Crystal & Space group & measured & Theory & Cell volume per atom [Å^3/atom] \\
\hline
Li$_5$TaO$_5$ & C2/m & - & r2SCAN meta-GGA & 9.7 \\
Pd$_5$In$_2$Al & Pbam & - & r2SCAN meta-GGA & 15.9 \\
(NH$_4$)$_3$Ti$_4$O$_6$F$_7$ & C2 & - & r²SCAN+rVV10 & 7.9 \\
BaLa$_2$O$_4$ & R$\bar{3}$m & - & r²SCAN+U & 17.8 \\
Cs$_2$TeF$_4$ & P4/mmm & - & r²SCAN+rVV10 & 25.7 \\
Cs$_{11}$La$_{13}$N$_2$Se$_{18}$S$_5$ & Pm & - & r2SCAN meta-GGA & 34.3 \\
Zn(NH$_2$)$_2$ & I$\bar{4}$3m & Zn(NH2)2 (I41/acd): volume = 8.73 Å³/atom (diffraction) & r2SCAN meta-GGA & 11.8 \\
KGaTe$_2$ & C2/c & - & r²SCAN+rVV10 & 35.0 \\
RhCu$_3$H & P4/mmm & - & r2SCAN meta-GGA & 10.3 \\
BaNb3Te3 & P21/m & - & r²SCAN+rVV10 & 27.7 \\
PrPaO4 & I41/amd & - & r2SCAN meta-GGA & 13.8 \\
Li$_2$GdSiN$_3$ & C2/m & - & r²SCAN+rVV10 & 12.4 \\
PbScIn$_5$Hf(BO$_3$)$_8$ & R3 & - & r2SCAN meta-GGA & 11.0 \\
Ba$_2$AgSb & Fm$\bar{3}$m & - & r²SCAN+rVV10 & 35.2 \\
Cu$_4$TaW$_3$O$_{16}$ & P1 & - & r2SCAN meta-GGA & 10.9 \\
Na3LaH2O2 & I4/mmm & - & HSE06 hybrid DFT & 14.6 \\